Simulation summary

2H-AlP, (11-20) facet, 3.9 Å film / revTPSS / IP 6.03 eV
MnAgIn2Se2S2 (No. 42) / MACE-MPA-0 (machine-learned potential) / aggregate shear-wave velocity VS 1.339 km/s / θD from elastic constants 150.8 K
BaGaSbF (P4/nmm) / DFT-PBEsol / min. optical phonon freq. at Γ (imag. as negative) 56.22 1/cm
Ba2Bi2S5 (No. 12), (100) facet, 11.8 Å film / hybrid DFT (HSE06) / calculated direct band gap 1.853 eV
CoNi4Cu5 (C2/m), (110) surface, 10.1 Å film / DFT (r2SCAN) / surface energy per unit area 2.24 J m⁻²
Ag2Zn8Ga (C2/m) / N12 / calculated energy band gap 0.00 eV
MoP (P-6m2) / PBEsol+DMFT / maximum dynamically screened moment of a d shell in the paramagnetic state 0.042 μB / largest instantaneous d-shell magnetic moment 1.721 μB
RuAl2 (Fddd), Fe substituting for Al, 1 in 32 / hybrid DFT (HSE06) / calculated widest DOS gap near the Fermi level EF 0.285 eV / calculated energy gap between occupied and unoccupied states 0.285 eV / total magnetic moment per cell 5 μB / maximum local spin moment 3.650 μB; vs observed: undoped RuAl2 (Fddd): band gap = 0.3 eV (polycrystal, 95% dense, Arrhenius fit of resistivity above 500 K)
ScZrZn2 (No. 225), V(Sc)⁰ center, 32-atom cell, from the pure elements / DFT (r2SCAN) / formation energy E_f 2.53 eV
CrAlF6 (No. 163), Hg(Al) center, 1 in 6 / DFT (r2SCAN) / lattice parameter along the a axis 4.783 Å / lattice constant c 8.867 Å / doped-site bond distance d_avg, averaged over the 6 nearest neighbours 2.188 Å / relative change in volume per atom 4.096 %
Ti2NbSi6 (No. 21), (001) facet, 19.7 Å film / DFT-PBEsol / N(E) within ~0.2 eV of EF 0.444 states/eV per atom
Li2MgGeTe4 (No. 82), I(Te) center, 1 in 16 / r2SCAN+D3(BJ)-ATM (remark: doubtful: it includes the strain energy of another functional's geometry) / substitution energy -0.25 eV
Ge3SeTe2 (No. 156) / DFT-PBEsol / calculated direct band gap 0.440 eV
CaNi4Sb2 (No. 136), (100) facet, 3.8 Å film / PBEsol+DMFT / maximum dynamically screened moment of a d shell in the paramagnetic state 0.377 μB / largest instantaneous d-shell magnetic moment 0.995 μB / quasiparticle mass renormalization 2.037
monoclinic Pt3Si, (010) facet, 11.7 Å film / PET-OMat-S (machine-learned potential) / surface energy per unit area 1.51 J m⁻²
antifluorite Mg2Si / DFT-PBEsol / median optical transition energy E_med 2.722 eV
BaSrNb4O12 (No. 10) / DFT (r2SCAN) / formation energy -3.17 eV atom⁻¹
hexagonal GaTe, Pt(Te) center, 1 in 16 / rVV10 / substitution energy 1.12 eV
CaMg4Ag2 (No. 136), (001) facet, 9.1 Å film / DFT-PBEsol (remark: doubtful) / N(E) within ~0.2 eV of EF 0.373 states/eV per atom
Na4UO5 (I4/m), (001) surface, 6.9 Å film / N12 / IP 3.77 eV
Au2Sb (No. 194), Si(Sb) center, 1 in 8 / DFT (r2SCAN) / lattice parameter along the a axis 4.069 Å / lattice constant c 8.961 Å / doped-site bond distance d_avg, averaged over the 6 nearest neighbours 2.596 Å / relative change in volume per atom -2.379 %
TcCl3 (C2/m), sheet, 2 layers / rVV10 / work function 5.55 eV
AgInS2 (No. 160) / hybrid DFT (HSE06) / calculated widest DOS gap near the Fermi level EF 1.509 eV / calculated energy gap between occupied and unoccupied states 1.509 eV; vs observed: AgInS2 (chalcopyrite, I-42d): band gap = 1.9 eV (direct, at unspecified low temperature, electroreflectance)
LaPt3Al2 (No. 63), La(Al)⁰ center, 24-atom cell / optB88-vdW / N(E) within ~0.4 eV of EF 0.455 states/eV per atom
NbAuAl (No. 107), (110) facet, 8.4 Å film / r2SCAN+SOC / surface energy per unit area 1.59 J m⁻²
Mn3Fe3PtNi (P4mm), neutral Fe-on-Ni antisite, 32-atom cell / DFT-PBEsol (remark: doubtful) / average outward breathing displacement of the defect's nearest neighbours -0.012 Å / maximum atomic displacement in the host lattice 0.027 Å
orthorhombic perovskite KNbO3, Ge(Nb) center, 1 in 8 / r2SCAN+D3(BJ) (remark: doubtful) / total magnetic moment per cell 1 μB
Ta3Mo4Cr (No. 123), (110) facet, 11.1 Å film / HSEsol / work function 4.75 eV
WMo3Se5Te3 (No. 6), V(Mo)⁰ center (site 2 of 3), 24-atom cell, from the pure elements / vdW-DF3-opt1 (remark: doubtful: it includes the strain energy of another functional's geometry) / formation energy E_f 3.64 eV
MgFe4Sn6 (No. 121), (001) facet, 9.5 Å film / r2SCAN+rVV10 / work function 4.56 eV
Y2Ni3Cu (No. 194), V(Ni)⁰ center, 36-atom cell / r2SCAN+rVV10 / N(E) within ~0.4 eV of EF 0.600 states/eV per atom
InCr3VTe8 (No. 160), Va(Te)⁰ center (next to 2 Cr, 1 In and 1 V), 26-atom cell / optB88-vdW / N(E) within ~0.4 eV of EF 0.433 states/eV per atom / spin polarization P close to the Fermi level 67.57 % / total magnetic moment per cell 20.07 μB / maximum local spin moment 3.201 μB